(11-20)-oriented hexagonal Ti2PBr surface (P-6m2), film thickness 5.1 Å by SevenNet-l3i5 (machine-learned potential) -> specific surface energy 0.80 J/m2
Hf3SSe5 (R3), sheet, 2 layers by r²SCAN+D3(BJ) -> EA 5.00 eV
rhombohedral KLiNb2O6 (R3) by MACE-MPA-0 (machine-learned potential) -> volume 13.3 Å³ per atom
(11-20)-oriented trigonal PdNiBi2 surface (P-3m1), film thickness 4.2 Å by MACE-MPA-0 (machine-learned potential) -> specific surface energy 0.55 J/m2
TiGeSi (C2/c), (001) surface, 4.4 Å film by DFT-PBE -> specific surface energy 1.53 J/m2
hexagonal ordered W0.75Mo0.25Te2 (P-6m2) by r²SCAN+rVV10 -> cell parameter a 3.540 Å, c-axis lattice parameter 28.41 Å
rhombohedral Ge4Si3C (R3m), P incorporated on the Ge sublattice (site 2 of 4), substitution level 1/16 by DFT-PBE -> N(E) within ~0.4 eV of EF 0.121 states/eV per atom
tetragonal Co2PtPdSi2 (P-4m2), Zn incorporated on the Pd sublattice, substitution level 1/4 by SCAN -> N(E) within ~0.4 eV of EF 0.378 states/eV per atom
monoclinic MoSe2 (P21/m) by MACE-MPA-0+D3(BJ) (machine-learned potential) -> formation energy from the elements -0.60 eV per atom [observed: MoSe2 (P63/mmc): formation enthalpy = -234.2 kJ/mol (powder, 298.15 K, fluorine-combustion calorimetry)]
monoclinic HfSnSeS3 (C2/m) by PBE+D3(BJ) -> volume 23.1 Å³ per atom
orthorhombic AlTaO4 (Cmc21) by DFT-PBE -> formation energy from the elements -2.69 eV per atom
rhombohedral KRbSn2O3 (R-3m) by DFT-PBEsol -> calculated density 4.403 g/cm3, mean nearest-neighbor separation 2.324 Å, cell parameter a 6.048 Å, c-axis lattice parameter 14.64 Å, average distance between Rb and its 6 nearest neighbours 3.001 Å, average distance between K and its 6 nearest neighbours 3.024 Å
ZnO (P42/mnm), neutral Zn interstitial, under +3% of biaxial strain in the (001) plane, 32-atom cell, O-rich by DFT-r2SCAN -> formation enthalpy 5.68 eV
TaMoIr2Si2 (Pmc21) by DFT-PBE -> N(E) within ~0.4 eV of EF 0.485 states/eV per atom, spin polarization around the Fermi energy 1.21 %, maximum local spin moment 0.409 μB
(11-20)-oriented trigonal CsRbTiF6 surface (P3m1), film thickness 12.1 Å by DFT-HSE06 -> calculated band-gap energy 6.63 eV
rhombohedral ZrTa4C5 (R-3m) by DFT-PBEsol -> cell parameter a 3.170 Å, c-axis lattice parameter 38.86 Å
monoclinic Ca4Se3SO12 (Pm) by DFT-PBE (remark: doubtful) -> reciprocal of the direction-averaged inverse hole effective mass 3.284 mₑ
rock-salt VO (Fm-3m) by DFT-PBEsol -> N(E) within ~0.4 eV of EF 1.169 states/eV per atom
NbWS4 (Cm) by PBE+D3(BJ) -> cell parameter a 11.92 Å, b-axis length 3.231 Å, c-axis lattice parameter 5.612 Å, calculated density 6.303 g/cm3, mean nearest-neighbor separation 2.417 Å, conventional unit cell angle β 99.05 deg
monoclinic Bi2O2ClBr (P21/m) by SevenNet-0+D3(BJ) (machine-learned potential) -> formation energy from the elements -1.40 eV per atom
Ta2VN3 (P-62m) by DFT-PBEsol -> C33 710.6 GPa, C44 195.6 GPa, Poisson's ratio (Voigt–Reuss–Hill average) 0.263, polycrystalline P-wave velocity 7.025 km/s, transverse wave speed cT in a polycrystalline solid 3.986 km/s, elastic Debye temperature θD 599.8 K
(0 0 1)-oriented rock-salt ScC surface, film thickness 4.6 Å by BLYP (remark: doubtful: it includes the strain energy of another functional's geometry) -> specific surface energy 1.10 J/m2
NiCu2 (Immm), (010) surface, 3.6 Å film by DFT-PBE -> workfunction 4.79 eV
(1 1 0)-oriented ZnSe surface, film thickness 9.8 Å by DFT (LDA) -> specific surface energy 0.53 J/m2 [observed: surface energy = 0.6 J/m² ((110) face, fracture energy, fracture experiments)]
monoclinic HfSnO4 (P21/m) by DFT-PBE -> volume 11.9 Å³ per atom
(0 0 1)-oriented rutile-type IrO2 surface, film thickness 4.7 Å by DFT (LDA) -> N(E) within ~0.2 eV of EF 1.012 states/eV per atom
NbMoN2 (P-6m2), neutral N vacancy, 48-atom cell by DFT-r2SCAN -> avg. 1NN radial relaxation around the defect (+ outward, − inward) -0.058 Å, maximum atomic displacement in the host lattice 0.068 Å
orthorhombic Hf4Sc2FeSb2 (Amm2) by SCAN -> N(E) within ~0.4 eV of EF 0.757 states/eV per atom, alloy formation enthalpy from the P-62m parent compounds Sc6FeSb2 and Hf6FeSb2 69.22 meV per atom
(1 1 0)-oriented zinc-blende CdSe surface, film thickness 11.0 Å by DFT-PBEsol -> valence band maximum below the vacuum level 5.73 eV [observed: CdSe (wurtzite, P63mc): ionisation energy = 6.62 eV ((110) face, photothreshold)]
monoclinic Ti7C2N5 (C2/m) by DFT-PBE -> N(E) within ~0.4 eV of EF 0.347 states/eV per atom
rhombohedral Ca3La3CdPb (R-3m) by SevenNet-l3i5 (machine-learned potential) -> formation energy from the elements -0.26 eV per atom
cubic K2TaNbO6 (Fm-3m) by PW91 (remark: doubtful: the cell and its end members may not have kept one structure) -> alloy formation enthalpy from the Pm-3m parent compounds KTaO3 and KNbO3 0.423 meV per atom